Simulation summary

Compound, Symmetry, System, Method, Remark, Result, observed
monoclinic TiZr3SeTe7, Pm, -, r2SCAN+D3(BJ), -, mean distance from the Ti site to its 6 nearest neighbours 2.766 Å, -
orthorhombic Rb3TaS2Se2, Fmm2, -, PET-OMAD-S (machine-learned potential), without LO-TO splitting, highest zone-center phonon frequency 426 cm⁻¹, -
D022 MoNi3, -, -, EAM (force field), -, volume 11.9 Å³ per atom, MoNi3 (Pmmn): volume 11.90 Å³/atom (diffraction)
SrYNO, P4/mmm, -, DFT (PBEsol), -, lowest optical phonon at the zone centre (negative if imaginary) -182.1 cm⁻¹, -
hexagonal NaCdSb, P6_3/mmc, -, hybrid DFT (HSE06), -, volume 28.8 Å³ per atom, -
tetragonal RhPt3Zn4, P4/mmm, strained +1.5% in shear between [100] and [001], WC, -, density of states within about 0.2 eV of the Fermi level 0.220 states/eV per atom, -
tetragonal KAlS2, I-42d, -, DFT (PBEsol), -, elastic constant C33 27.93 GPa; elastic constant C44 17.85 GPa; Poisson's ratio (Hill average) 0.345; longitudinal speed of sound in a polycrystal 4.682 km/s; transverse speed of sound in a polycrystal 2.275 km/s; elastic Debye temperature 261.6 K, -
Pt3Al, Pm-3m, -1.5% uniaxial strain along [111], hybrid DFT (HSE06), without LO-TO splitting, highest zone-center phonon frequency 225 cm⁻¹, -
tetragonal InGa2Al2As5, I-4m2, +1.5% [110] uniaxial strain, GFN1-xTB (tight binding), -, "energy relative to the unstrained cell 0.829 meV/atom; uniaxial stress, positive in tension 0.778 GPa", -
monoclinic Al2GaB2P5, Cm, -, AM05, -, formation energy -0.29 eV per atom, -
anti-K2NiF4-type Ca4Bi2O, -, -, DFT (PBEsol), without LO-TO splitting, highest zone-center phonon frequency 318 cm⁻¹, -
trigonal Ag3In2, P-3m1, -, DFT (PBEsol), -, calculated band gap 0.00 eV, -
hexagonal LaInO3, P6_3/mmc, -3% [11-20] uniaxial strain, MACE-MPA-0+D3(BJ) (machine-learned potential), -, "energy relative to the unstrained cell 5.566 meV/atom; uniaxial stress, positive in tension -3.730 GPa", -
rhombohedral ZnIn2SiO6, R3, -, DFT (r2SCAN), -, lattice constant a 5.195 Å; lattice constant c 13.64 Å; density 6.548 g/cm³; mean distance to the nearest neighbour 1.890 Å, -
V2Ir3Mg, P4/mmm, -, DFT (PBEsol), -, lowest optical phonon at the zone centre (negative if imaginary) 74.23 cm⁻¹, -
trigonal TaWNb2C4, P3m1, -, PET-OMat-S (machine-learned potential), -, shear modulus (Hill average) 136.8 GPa; Young's modulus (Hill average) 355.3 GPa; elastic constant C11 494.2 GPa; elastic constant C12 187.6 GPa; elastic constant C13 159.9 GPa; elastic constant C33 661.5 GPa, -
orthorhombic Al4NP2As, Amm2, -, DFT (r2SCAN), -, calculated band gap 0.00 eV, -
monoclinic Cd3HgSe2STe, Cm, -, HSE03, -, volume 29.8 Å³ per atom, -
rhombohedral PbZn4Se2Te3, R3m, -, DFT (PBEsol), -, formation energy -0.40 eV per atom, -
CaGaH5, P21, +3% biaxial strain in the (001) plane, DFT (r2SCAN), without LO-TO splitting, highest zone-center phonon frequency 1965 cm⁻¹, -
tetragonal EuZn2GaSi, I4mm, -, TM, -, calculated band gap 0.00 eV, -
orthorhombic Al3As2Sb, Imm2, -, PBEsol+D3, -, calculated band gap 0.96 eV, -
orthorhombic Ti2MoWGe4Si4, C222, -, hybrid DFT (HSE06), -, formation energy -0.31 eV per atom, -
monoclinic Y6C3Se2S, C2/m, (001)-plane biaxial strain: +0.5%, DFT (r2SCAN), -, lowest optical phonon at the zone centre (negative if imaginary) 120.1 cm⁻¹, -